We ran MACE-MPA-0 (machine-learned potential) on C2InNb4Ni in P-6m2 and found that its bulk modulus is 165 GPa.
When Ge2Ni3Zr in P63/mmc is calculated with DFT (PBEsol), the lowest optical phonon at the zone centre (negative if imaginary) is 66.18 cm⁻¹.
We ran HSE12 on a (110) slab of ordered PbSe0.5Te0.5 in P4/nmm (9.4 Å thick) and found that its calculated smallest direct gap is 1.304 eV. Experimentally, bulk PbSe0.5Te0.5 (alloy, Fm-3m) has a band gap of 0.3 eV (300 K, optical gap).
When CuHf2LaN4 in Cmcm is calculated with DFT (r2SCAN), the hole mass (harmonic mean over directions) is 0.610 m_e, the shear modulus (Hill average) is 119.8 GPa, the Young's modulus (Hill average) is 300.7 GPa, the Poisson's ratio (Hill average) is 0.255, the longitudinal speed of sound in a polycrystal is 6.011 km/s and the transverse speed of sound in a polycrystal is 3.447 km/s.
When a neutral missing Cl atom (4-fold site) in BeCl3Rb in C2/m (30-site supercell, all Δμ = 0 relative to the elemental phases) is calculated with DFT (PBEsol), the formation energy is 4.48 eV.
We ran DFT (r2SCAN) on a neutral N interstitial in InN6Sc2Y3 in P-3m1 (36-site supercell, all Δμ = 0 relative to the elemental phases) and found that its formation energy is 2.64 eV.
When GaMn3 in P63/mmc is calculated with DFT (r2SCAN) (remark: not the ground state; doubtful: the cells may be in different spin or electronic states, so their differences needn't come from the stated change), the magnetic moment is 1.56 μB/atom. In experiments on GaMn3 (D0_22, I4/mmm), the saturation moment per atom is 0.1 μB.
When a Cd-on-Al substitution (site 1 of 3) in Al6CuPt in Pmmm (substituted fraction x = 1/24) is calculated with DFT (r2SCAN), the lattice constant a is 2.807 Å, the lattice constant b is 5.586 Å, the lattice constant c is 7.735 Å, the mean distance from the doped site to its 12 nearest neighbours is 2.901 Å and the change in volume per atom is 1.351 %.
When MoNbSe4 in C2/m is calculated with MS-B86bl (remark: doubtful: it includes the strain energy of another functional's geometry), the formation energy is -0.69 eV/atom.
When neutral Pd on the Sn site in CuPd2Sn in P4/mmm (32-site supercell, all Δμ = 0 relative to the elemental phases) is calculated with PET-OMAD-S (machine-learned potential), the formation energy is 0.48 eV.
We ran PBEsol+DMFT on Cu substituting for Co (12-fold site) in Co21B6Sn2 in Fm-3m (1 in 21) and found that its largest lasting moment of a d shell in the paramagnet is 0.587 μB and its largest instantaneous moment of a d shell is 1.526 μB.
When ClIO4Pb2Sb2 in Amm2 is calculated with AM05, the formation energy is -1.18 eV/atom.
When a (010) slab of Cl4Cu2KTl in I222 (7.4 Å thick) is calculated with DFT (r2SCAN), the mean distance to the nearest neighbour is 2.366 Å, the distance between the film's outermost nuclei is 6.512 Å and the shortest distance between two atoms is 2.105 Å.
We ran r2SCAN+rVV10 on a neutral missing Te atom (next to 3 Ge) in Bi2Ge2STe4 in R3m (36-site supercell, all Δμ = 0 relative to the elemental phases) and found that its formation energy is 2.70 eV.
We ran DFT (PBEsol) on a Pb-on-Al substitution in Al2BeN4Si in I-42m (substituted fraction x = 1/16) and found that its net spin moment of the cell is 1 μB and its largest spin moment on one atom is 0.148 μB.
When a Cd-on-Ni substitution in Ni2O4Si in Fd-3m (substituted fraction x = 1/8) is calculated with DFT (r2SCAN), the net spin moment of the cell is 14 μB and the largest spin moment on one atom is 1.689 μB.
When IrO4Rb3 in I4/mmm is calculated with HSEsol (remark: doubtful), the calculated widest gap near the Fermi level is 1.484 eV.
We ran hybrid DFT (HSE06) on a (010) slab of wolframite-type GaNbO4 (5.6 Å thick) (remark: doubtful: the cells may differ in a second way, such as a distortion that only some of them made, so their differences needn't come from the stated change) and found that its surface energy is 0.53 J/m2.
We ran DFT (r2SCAN) on a (100) slab of Ge2Ir2U in P4/nmm (8.3 Å thick) (remark: not the ground state) and found that its magnetic moment is 0.41 μB/atom.
When Sc3Se2Te2 in C2/m is calculated with DFT (PBEsol), the volume is 24.2 Å³/atom.
When a Ga-on-Zn substitution in Ni3O8SbZn2 in R-3m (substituted fraction x = 1/4) is calculated with r2SCAN+rVV10 (remark: not the ground state; doubtful: it includes the strain energy of another functional's geometry), the substitution energy is -1.09 eV.
We ran DFT (r2SCAN) on a Br-on-As substitution (6-fold site) in As2W in C2/m (doped with 8.33% bromine) and found that its density of states within about 0.4 eV of the Fermi level is 0.449 states/eV per atom.
We ran HISS on Tl substituting for K in K2LiGaF6 in Fm-3m (1 in 6) and found that its calculated widest gap near the Fermi level is 7.018 eV and its calculated gap between filled and empty levels is 7.018 eV.
When a neutral Ta interstitial in TaNb2WSe8 in Pmm2 (24-atom cell, from the pure elements) is calculated with r2SCAN+rVV10, the formation energy is -0.40 eV.